DFT results

Q: What does DFT (PBEsol) give for AuCuSn3 in P-1?
A: The softest optical mode frequency at q = 0 (negative if unstable) is 34.97 cm-1.

Q: What does BEEF-vdW give for the (100) surface of MgZn2S2Se in Imm2 (9.7 Å film)?
A: The electron affinity is 3.82 eV.

Q: What does DFT (r2SCAN) give for VMoP2 in P-3m1?
A: The length of lattice vector a is 3.174 angstrom, the c is 6.331 angstrom, the ρ_calc is 6.276 g/cm^3, the mean nearest-neighbour distance is 2.403 angstrom and the minimum atomic pair distance r_min is 2.384 angstrom.

Task: estimate the MACE-MPA-0 (machine-learned potential) result for a Pd atom occupying a Pt lattice site in Nb2Mn3Pt in P6_3/mmc (1/6 substitution).
Answer: substitutional energy 0.87 eV

Task: estimate the PET-MAD-S 1.6 (machine-learned potential) result for a Hf atom occupying a Zr lattice site in ZrNbW4 in F-43m (1/4 substitution).
Answer: substitutional energy -0.13 eV

Task: estimate the HISS result for a (100)-oriented film of InGa3 (~8 Å thick ({110} of the parent tetragonal lattice)).
Answer: workfunction 4.28 eV

Q: What does hybrid DFT (HSE06) give for a Cu atom occupying a Mg lattice site in BaMgF4 in Cmc2_1 (1/4 substitution)?
A: The computed largest energy gap near the Fermi level is 4.887 eV, the computed electronic gap between occupied and empty levels is 4.887 eV, the total magnetic moment per cell is 1 Bohr magnetons and the largest local magnetic moment (spin contribution) is 0.843 Bohr magnetons.
Experimentally, undoped BaMgF4 (Cmc21) has an optical gap of 9.5 eV (absorption onset from transmission and excitation spectra).

Q: What does hybrid DFT (HSE06) give for an atomically thin sheet of FeNiSe4 in C2/m (2-layer-thick film)?
A: The computed E_gap is 0.00 eV.

Q: What does vdW-DF-C09 give for Lu2Sc2In2O in Fmmm?
A: The computed E_gap is 0.00 eV.

Q: What does PBEsol+DMFT give for a (100)-oriented SrCo2Ga2 surface in I4/mmm (8.3 Å thick film)?
A: The largest local d moment surviving at long times in the paramagnet is 0.692 Bohr magnetons, the largest instantaneous d-shell magnetic moment is 1.476 Bohr magnetons and the quasiparticle mass renormalisation is 1.953.

Q: What does r²SCAN+rVV10 give for LaNiSb in P6_3/mmc?
A: The formation energy is -0.97 eV/atom.

Q: What does DFT (PBEsol) give for Ti3Au4Al in I4/mmm?
A: The total magnetic moment per atom is 0.23 μ_B/atom.